Simulation summary

optPBE-vdW run on tetradymite-type Sb₂SeTe₂ finished: atomic volume = 33 Å^3/atom [observed: volume 30.32 Å³/atom (302 K, diffraction)]
PBEsol run on Mg3ZnO4 [Pmmm], -2% uniaxial strain along [010] finished: atomic volume = 9 Å^3/atom
PBEsol run on cubic ordered K₁.₇₅Na₀.₂₅Se [P4̄3m] finished: polycrystalline transverse sound velocity = 1.832 km/s, Debye temperature from elastic constants = 185.4 K
rev-vdW-DF2 run on rhombohedral Sn₃SeS₅ [R3] finished: direction-averaged hole mass mh (harmonic mean) = 1.062 m0